Simulation summary

When Sn₂PbCdSeTe₃ (space group Pmmm, orthorhombic) is calculated with MACE-MPA-0 (machine-learned potential), the volume is 31.0 Å³/atom.
When SiGe3 (space group P-4m2) is calculated with DFT-PBEsol, the volume is 22.2 Å³/atom.
When FeCoMn₂ (space group F4̄3m, cubic) is calculated with DFT-PBE, the volume is 11.4 Å³/atom.
Experimentally, Sb2Se3 (Pnma) has a volume of 27.09 Å³/atom (diffraction). When antimony triselenide (space group Pnma, orthorhombic) is calculated with PBE+D4, the volume is 26.4 Å³/atom.
When InAlP₂ (space group Pmn2₁, orthorhombic) is calculated with PET-OMAD-S (machine-learned potential), the volume is 22.7 Å³/atom.
When Hf₂ZrTiO₈ (space group I4̄, tetragonal) is calculated with SCAN, the volume is 10.8 Å³/atom.
We ran PET-OMAD-S (machine-learned potential) on ZrTiSi₂ (space group Pmn2₁, orthorhombic) and found that its volume is 15.9 Å³/atom.
We ran PBE+D3(BJ) on ZrSSe (space group P3m1, trigonal) and found that its volume is 22.9 Å³/atom.